crystal; space group; system; functional; remark; computed electronic band gap [eV]; measured
Y₂Si; Cmcm; -; HSE06; -; 0.0; -
FeMoWNb; Imm2; -; PBEsol+DMFT; -; 0.0; -
LiNa₄I₅; Immm; -; evGW0@r²SCAN; -; 6.2; -
chalcopyrite cadmium germanium arsenide; -; -1.5% strain applied along the [110] axis; HSE06; -; 0.5; unstrained CdGeAs2 (I-42d): band gap = 0.53 eV (0 K)
ZnCdMg; Imma; -; WC; -; 0.0; -
AlGaIn₃Sb₅; R3m; under +4.5% shear between [0001] and [11̄00]; HSE12s+SOC; doubtful: so small a gap may close between the k-points; 0.1; -
InK₂RbCl₄; P2/m; biaxial ε∥ = -0.75%, (001) plane; HSE06; -; 4.3; -
chromium disilicide (CrSi₂); Fddd; -; HSE06; -; 0.8; CrSi2 (P6222): band gap = 0.3 eV (300 K)
Sc₃SiTe₂; Immm; -; SCAN; -; 0.0; -
WCoF₆; R3̄; -; LDA; -; 0.0; -
TiLaAgO₄; P4/nmm; -; CAM-B3LYP; -; 5.6; -
PtRh₂Hf; P4/mmm; lattice fixed to that of HfRh₂Ni; HSE06; -; 0.0; -
AlGaB₂Sb₄; Cm; -; PBEsol; doubtful: the gap is so narrow that the bands may be crossed or inverted; 0.0; -
Al₃GaN₄; R3̄m; -; LDA; -; 3.0; Al3GaN4 (alloy, P63mc): band gap = 5.2 eV (film, doped, 295 K, photoluminescence)
CoSnCl5F; P1; -; HSE06; -; 3.4; -
scheelite-type CaMoO4; I41/a; +2% uniaxial strain along [001]; DD-r²SCANH; -; 6.1; unstrained CaMoO4 (tetragonal scheelite, I41/a): band gap = 3.79 eV (powder, UV-vis diffuse reflectance)